DFT results

According to GW (G0W0@PBE), anatase TiO2 (I41/amd) has a theoretical minimum direct band gap of 3.852 eV. Experiment gives TiO2 (I41/amd) a smallest direct gap of 3.98 eV (anatase, experiment quoted from earlier work).
According to LDA, Mo4S2SeTe5 (P3m1) has a theoretical energy band gap of 0.00 eV.
At the PBE level, LaYSc2O6 (P-6m2, #187) (+1% uniaxial deformation along [1-100]) shows an average Poisson strain of -0.342 %.
According to PBEsol, Li2CoCl4 (Cmmm, #65) has a mean atomic volume of 18.3 Å³/atom.
According to GFN1-xTB (tight binding), TiMo3S7Se (P3m1, #156) (remark: doubtful: it relaxed to a cell whose proportions differ from the given one's by over 8%) has a theoretical energy band gap of 0.12 eV.
At the r²SCAN+rVV10 level, CaPbZr2O6 (Pmm2) (remark: doubtful) shows an effective mass of electrons of 0.85 m_e.
At the r2SCAN level, PbCrO4 (lead chromate) (P21/c, #14) shows a net magnetic moment μ of 0.00 μB per atom.
At the PBEsol level, BaPbSn2O6 (P4/mmm) shows a mean atomic volume of 13.8 Å³/atom.